Computed values

L12 TiZn3 [#221] / MACE-MPA-0 (machine-learned potential) / volume per atom: 15.2 A^3/atom [experiment: volume = 15.20 Å³/atom (diffraction)]
hexagonal indium gallium aluminum oxide In2GaAlO6 [#187] / SevenNet-l3i5 (machine-learned potential) / volume per atom: 11.6 A^3/atom
PbMnF4 [I41/a] / PBE+U / volume per atom: 16.0 A^3/atom
cubic Na3PSe3 [#198] / GGA-PBE / volume per atom: 25.7 A^3/atom
sinoite (disilicon dinitride oxide) / PET-OMat-S+D3(BJ) (machine-learned potential) / volume per atom: 11.9 A^3/atom [experiment: volume = 11.70 Å³/atom (diffraction)]
hexagonal TiMoSe2Te2 [#187] / PBE+D3(BJ) / volume per atom: 22.3 A^3/atom
FeRuCo3Ni3 [P-4m2], +1% uniaxial strain along [100] / GGA-PBE / volume per atom: 11.5 A^3/atom
orthorhombic Ga3PSb2 [#44], ε_biax = -1.2% in the (010) plane / MACE-MPA-0 (machine-learned potential) / volume per atom: 25.9 A^3/atom